Crystal; Space group; System; Theory; Remark; Result; experiment
AgInAt4; #82; -; r²SCAN; -; electron effective mass 0.27 mₑ; -
KInSe; #63; -; PBEsol; without LO-TO splitting; highest phonon wavenumber at q = 0 (without LO–TO splitting) 166 1/cm; -
ordered In0.5Al0.5Bi; #122; -; r²SCAN; -; mean atomic volume 35 Å³ per atom; -
Ca4PBr5; #12; -; PET-OMat-S (machine-learned potential); -; B0 21 GPa; -
V4InGaC2; #187; -; HSE03; -; electronic density of states near the Fermi level (within about 0.2 eV) 0.477 states/eV per atom; -
AlB4P4Sb; #82; -; PBEsol; -; "C13 82.56 GPa; C33 242.8 GPa; C44 124.5 GPa; Poisson's ratio (Hill) 0.192; empirically predicted hardness HV 15.60 GPa; polycrystalline longitudinal sound velocity 8.570 km s⁻¹"; -
quaternary Heusler MnCoNiSn; F-43m; -; PBEsol; -; "electronic density of states near the Fermi level (within about 0.2 eV) 0.870 states/eV per atom; average Fermi velocity 3.218 10⁵ m/s; spin polarization around the Fermi energy -46.21 %; maximum atom-resolved spin moment 3.399 μB"; -
Ba2Bi3; #71; +1% (001) biaxial strain; MACE-MPA-0 (machine-learned potential); -; lowest zone-center optical phonon frequency (negative if imaginary) 41.98 1/cm; -
CsKAu2F8; #44; -; PET-MAD-S 1.6 (machine-learned potential); -; ΔHf -2.0 eV/atom; -
ordered Mg0.2Hg0.8Te; #119; -; r²SCAN; doubtful; "mean phonon thermal conductivity κph at a temperature of 300 K 0.801 W/mK; lattice thermal conductivity perpendicular to the c axis at 300 K 0.899 W/mK; orientation-averaged phonon thermal conductivity at 300 K for isotopically pure material 0.805 W/mK"; -
Mg2Zr2Li; #139; -; r²SCAN; without LO-TO splitting; highest phonon wavenumber at q = 0 (without LO–TO splitting) 394 1/cm; -
lead hafnium oxide; #160; -2.25% (0001) biaxial strain; r²SCAN; -; mean atomic volume 14 Å³ per atom; unstrained PbHfO3 (Pbam): volume = 13.97 Å³/atom (diffraction)
Ti3ZnC; #194; -; PET-OMat-S (machine-learned potential); -; "C44 51.18 GPa; Poisson's ratio (Hill) 0.265; polycrystalline longitudinal sound velocity 6.241 km s⁻¹; vt (polycrystal) 3.530 km s⁻¹; elastic-constant Debye temperature TD 481.7 K"; -
CaCoPH; #166; -; PBEsol; -; "electronic density of states near the Fermi level (within about 0.2 eV) 0.724 states/eV per atom; VRH shear modulus G 30.44 GPa; modulus of elasticity (Hill average) 82.38 GPa; C11 141.2 GPa; C12 109.1 GPa; C13 46.23 GPa"; -
SrCa3Cl4Br4; #8; -; PBEsol; -; "vt (polycrystal) 1.926 km s⁻¹; elastic-constant Debye temperature TD 209.5 K"; -
In3VO4; #44; -; LDA; -; mean atomic volume 17 Å³ per atom; -
aluminium antimonide; -; -; PET-OMAD-S (machine-learned potential); without LO-TO splitting; highest phonon wavenumber at q = 0 (without LO–TO splitting) 310 1/cm; highest zone-centre phonon = 319 cm⁻¹ (infrared reststrahlen reflectivity)
Ge2BiInTe5; #8; -; HSE06; -; ΔHf -0.1 eV/atom; -
MgHgZn3S5; #160; -; PET-OMat-S+D3(BJ) (machine-learned potential); -; "C44 21.73 GPa; Poisson's ratio (Hill) 0.336; polycrystalline longitudinal sound velocity 4.699 km s⁻¹; vt (polycrystal) 2.335 km s⁻¹; elastic-constant Debye temperature TD 281.8 K"; -
SrTl; #221; -; LDA (VWN); -; "electronic density of states near the Fermi level (within about 0.2 eV) 0.572 states/eV per atom; average Fermi velocity 7.655 10⁵ m/s"; -
TiMoZn4; #123; -; rev-vdW-DF2; -; electronic density of states near the Fermi level (within about 0.2 eV) 0.500 states/eV per atom; -
strontium lutetium oxide; #227; -; HSE06; -; computed smallest direct gap 5.179 eV; -
TaNiRhZn; #119; lattice parameters set to TaIrRhZn values; LDA (VWN); -; magnetic moment 0.0 Bohr magnetons per atom; -
YMn2Ga2C; #123; uniaxial strain ∥ [100]: -2%; LDA; -; "electronic density of states near the Fermi level (within about 0.2 eV) 0.658 states/eV per atom; spin polarization around the Fermi energy -20.96 %; maximum atom-resolved spin moment 1.112 μB"; -